InNbP2I2 (space group P2/m) | PBE+D3(BJ) | density: 5.601 g/cm³ | mean distance to the nearest neighbour: 2.610 Å | lattice constant a: 6.093 Å | lattice constant b: 3.752 Å | lattice constant c: 6.957 Å | β of the conventional cell: 102.6 °
Al<sub>2</sub>GaEu<sub>3</sub>Si<sub>3</sub> (space group No. 194) | PBE+U | formation energy: -0.5 eV per atom
beta-GaSe (space group No. 194), -1% biaxial strain in the (0001) plane | PBE+D3(BJ) | lattice constant a: 3.733 Å | lattice constant c: 16.03 Å | density: 5.106 g/cm³ | mean distance to the nearest neighbour: 2.454 Å | shortest distance from Ga to its first shell of neighbours: 2.441 Å | longest distance from Ga to its first shell of neighbours: 2.466 Å; vs lab value: unstrained GaSe (hexagonal, P63/mmc): density 5.03 g/cm³; unstrained GaSe (β, P63/mmc): a = 3.759, c = 16.04 Å
Sn<sub>2</sub>Ge<sub>2</sub>P<sub>2</sub>IBr, ultrathin sheet, -0.75% biaxial strain in its plane | HSE06 (remark: doubtful) | electron affinity: 4.1 eV
W<sub>5</sub>S<sub>6</sub>Se<sub>4</sub> (space group No. 8), -2.4% biaxial strain in the (001) plane | GFN1-xTB (tight binding) | volume: 17 Å³ per atom
TiO2 (space group P3221), -2.4% biaxial strain in the (11-20) plane | PBEsol | volume: 19 Å³ per atom; vs lab value: unstrained TiO2 (P42/mnm): volume 10.41 Å³/atom (diffraction)
In<sub>4</sub>P<sub>2</sub>AsSb (space group No. 160) | MACE-MPA-0 (machine-learned potential) | formation energy: -0.2 eV per atom
KBiHf2O6 (space group Amm2) | MACE-MPA-0+D3(BJ) (machine-learned potential) | lowest optical phonon at the zone centre (negative if imaginary): 41.51 cm⁻¹
B31 NiSi | r2SCAN | density of states within about 0.2 eV of the Fermi level: 0.227 states/eV per atom
rock-salt CaSe (space group No. 225) | PBEsol (remark: without LO-TO splitting) | highest zone-center phonon: 182 cm⁻¹; vs lab value: highest zone-centre phonon 168 cm⁻¹ (single crystal, infrared reflection)
SrAl2ZrO6 (space group P4/mmm) | PW91 | volume: 10 Å³ per atom
ZrTiSrSnO<sub>6</sub> (space group No. 216) | r2SCAN (remark: doubtful: it includes the strain energy of another functional's geometry) | formation energy: -3.0 eV per atom
CoKCsF<sub>5</sub> (space group No. 63) | PBE+U | largest spin moment on one atom: 3.200 μB
BaSb<sub>2</sub>O<sub>6</sub> (space group No. 162), +1.6% biaxial strain in the (0001) plane | PBEsol | strain normal to the (0001) plane: -1.539 %
rhombohedral In<sub>2</sub>O<sub>3</sub> | PBE0@PBE | calculated band gap: 3.4 eV; vs lab value: optical gap 3.7 eV (corundum (α))
Cs<sub>6</sub>OI<sub>4</sub> (space group No. 167) | MACE-MPA-0 (machine-learned potential) (remark: without LO-TO splitting) | highest zone-center phonon: 191 cm⁻¹
HfZrCl8 (space group P2) | PBE+D3(BJ) (remark: doubtful) | hole mass (harmonic mean over directions): 2.102 m_e
rhombohedral Sb (space group R-3m), at 3 GPa | MACE-MPA-0 (machine-learned potential) | volume: 30 Å³ per atom; vs lab value: Sb (R-3m) at ambient pressure: volume 30.14 Å³/atom (diffraction)
CuAg<sub>2</sub>Mo<sub>2</sub> (space group No. 107) | RPBE | density of states within about 0.2 eV of the Fermi level: 0.801 states/eV per atom
TlAuSe<sub>2</sub> (space group No. 119), +1% biaxial strain in the (001) plane | r2SCAN | calculated band gap: 0.0 eV
Al<sub>5</sub>Ag<sub>3</sub> (space group No. 38), +2.25% uniaxial strain along [001], other dimensions held | PBEsol | mean distance to the nearest neighbour: 2.800 Å | shortest distance from Al to its first shell of neighbours: 2.782 Å | longest distance from Al to its first shell of neighbours: 2.914 Å
Sb<sub>4</sub>S<sub>3</sub>Te<sub>3</sub> (space group No. 12) | LDA | formation energy: -0.2 eV per atom
Pt3TeSSe4, 2D sheet | SCAN (remark: doubtful) | ionization energy: 5.9 eV
Zn<sub>3</sub>P<sub>2</sub> (space group No. 224) | PBE | density of states within about 0.2 eV of the Fermi level: 0.131 states/eV per atom
Hg<sub>2</sub>SrCd (space group No. 225) | PBEsol | density: 9.941 g/cm³ | mean distance to the nearest neighbour: 3.195 Å | lattice constant a: 7.378 Å | mean distance from the Cd site to its 8 nearest neighbours: 3.195 Å
Mo<sub>2</sub>TaN<sub>3</sub> (space group No. 187) | PET-OMat-S (machine-learned potential) | formation energy: -0.6 eV per atom
GeSe (space group No. 72) | SCAN (remark: doubtful: it includes the strain energy of another functional's geometry) | energy relative to the rocksalt structure: 88.48 meV/atom
CdHgSeTe (space group R3m), at 3 GPa | LDA | lowest optical phonon at the zone centre (negative if imaginary): 15.60 cm⁻¹
PdMn<sub>2</sub>Ru (space group No. 123) | PET-OMat-S (machine-learned potential) (remark: doubtful: it relaxed to a cell whose proportions differ from the given one's by over 8%) | shear modulus (Hill average): 56.09 GPa | Young's modulus (Hill average): 150.1 GPa | elastic constant C11: 200.9 GPa | elastic constant C12: 146.5 GPa | elastic constant C13: 129.7 GPa | elastic constant C33: 185.1 GPa
cubic perovskite RuSrO<sub>3</sub> | LDA (remark: not the ground state; doubtful) | magnetic moment: 0.0 μB per atom; vs lab value: RuSrO3 (orthorhombic distorted perovskite (GdFeO3 type), Pnma): saturation moment per atom 0.28 μB (high-field magnetization)
RbCsF<sub>2</sub> (space group No. 123) | PBEsol | elastic constant C33: 86.00 GPa | elastic constant C44: 4.77 GPa | Poisson's ratio (Hill average): 0.328
SnSSe (space group P3m1), -1.6% biaxial strain in the (0001) plane | r2SCANh | calculated smallest direct gap: 1.529 eV